Calculated properties

GGA-PBEsol gives ZnCdCu2O4 (Pm, No. 6) a volume per atom of 12 Å^3/atom. DFT-LDA predicts that In4GaPAs4 (I4mm) has a volume per atom of 21 Å^3/atom. PET-OMat-S (machine-learned potential) predicts that CuMgP (P-62m, No. 189) has a volume per atom of 15 Å^3/atom. MACE-MPA-0 (machine-learned potential) predicts that Pt2FeMn (Pmmm, No. 47) (-0.8% uniaxial strain along [010]) has a volume per atom of 14 Å^3/atom. PET-OMAD-S+D3(BJ) (machine-learned potential) gives KAgAlF5 (Pmmm) a volume per atom of 14 Å^3/atom. GFN1-xTB (tight binding) predicts that GaB3N3P (Pmm2, No. 25) has a volume per atom of 12 Å^3/atom. GGA-PBE predicts that W2AlN3 (P-6m2) has a volume per atom of 10 Å^3/atom. GGA-PBEsol gives In2AlAs2Bi (P3m1) (at 3 GPa) a volume per atom of 28 Å^3/atom. GGA-PBE predicts that ZrHfSr2O6 (Amm2, No. 38) has a volume per atom of 14 Å^3/atom. GGA-PBEsol predicts that CoNi2Pt (P2/m) has a volume per atom of 12 Å^3/atom. DFT-LDA gives B2NSb (P-6m2) a volume per atom of 14 Å^3/atom. PET-OMat-S (machine-learned potential) gives Ga5InN6 (P3m1, No. 156) (+1.5% biaxial strain in the (0001) plane) a volume per atom of 13 Å^3/atom. GGA-PBE gives InGaTe2 (I222) (-0.8% biaxial strain in the (001) plane) a volume per atom of 31 Å^3/atom. MACE-MPA-0 (machine-learned potential) gives Al2PAs (P-4m2) a volume per atom of 22 Å^3/atom. r2SCAN meta-GGA predicts that Ni2InBi (Pmm2) (at 4 GPa) has a volume per atom of 17 Å^3/atom. vdW-DF-cx gives Ga3InTe2Se2 (P3m1, No. 156) (-0.8% biaxial strain in the (0001) plane) a volume per atom of 29 Å^3/atom. GGA-PBEsol gives SnGeSi10 (Cm, No. 8) a volume per atom of 21 Å^3/atom. GGA-PBEsol predicts that SnSi3O8 (P3, No. 143) (at 1.5 GPa) has a volume per atom of 17 Å^3/atom. revPBE+D3 gives GaSBr (Pmmn, No. 59) (-2.4% uniaxial strain along [010]) a volume per atom of 23 Å^3/atom. GGA-PBEsol gives AlTi4N3 (P63/mmc, No. 194) a volume per atom of 11 Å^3/atom. In the lab, it shows a volume of 11.33 Å³/atom (diffraction). GGA-PBE predicts that LiAg3Pd2H4 (Amm2) (+2% uniaxial strain along [100]) has a volume per atom of 12 Å^3/atom. MACE-MPA-0 (machine-learned potential) gives AlGaN2 (P3m1, No. 156) (-1% uniaxial strain along [1-100]) a volume per atom of 11 Å^3/atom. GGA-PBEsol gives SiSn (I-4m2, No. 119) (at 1.5 GPa) a volume per atom of 21 Å^3/atom. GGA-PBE gives Zr2NbO6 (I4/mmm, No. 139) (+3.6% biaxial strain in the (110) plane) a volume per atom of 12 Å^3/atom.